{"formula": "monoclinic silicon dioxide", "sg": "C2, #5", "case": "biaxial ε_∥ = -2%, (001) plane", "measured": "unstrained SiO2 (P3221): volume 12.54 Å³/atom (diffraction)", "xc": "Tersoff (force field)", "V/N [Å3/atom]": 18}
{"formula": "cubic LiY2Pt", "sg": "Fm-3m, #225", "xc": "SevenNet-0 (machine-learned potential)", "V/N [Å3/atom]": 22}
{"formula": "TaZr3C2Ge2", "sg": "Cmm2", "xc": "SevenNet-0 (machine-learned potential)", "V/N [Å3/atom]": 20}
{"formula": "orthorhombic Si2CO6", "sg": "C222, #21", "case": "under 5 GPa", "xc": "MACE-MPA-0+D3(BJ) (machine-learned potential)", "V/N [Å3/atom]": 11}
{"formula": "CoFePd3Ni3", "sg": "P-4m2", "xc": "PBEsol", "V/N [Å3/atom]": 12}
{"formula": "perovskite-type YRh3B", "sg": "Pm-3m, #221", "measured": "volume 14.44 Å³/atom (diffraction)", "xc": "PBE", "V/N [Å3/atom]": 15}
{"formula": "tetragonal NiC3P4", "sg": "I-42m, #121", "xc": "LDA", "V/N [Å3/atom]": 11}
{"formula": "monoclinic In3GaP3Sb", "sg": "Pm, #6", "xc": "PBEsol", "V/N [Å3/atom]": 26}
{"formula": "zinc blende ZnS", "sg": "F-43m, #216", "measured": "volume 19.78 Å³/atom (diffraction)", "xc": "PBEsol", "V/N [Å3/atom]": 19}
{"formula": "monoclinic NbPtTe4", "sg": "P2/m, #10", "xc": "r2SCAN+D3(BJ)", "V/N [Å3/atom]": 27}
{"formula": "Cd3S2Se", "sg": "Cm", "xc": "LDA", "V/N [Å3/atom]": 25}
{"formula": "CsCl-type MgPd", "sg": "Pm-3m, #221", "measured": "volume 15.78 Å³/atom (diffraction)", "xc": "PBE", "V/N [Å3/atom]": 16}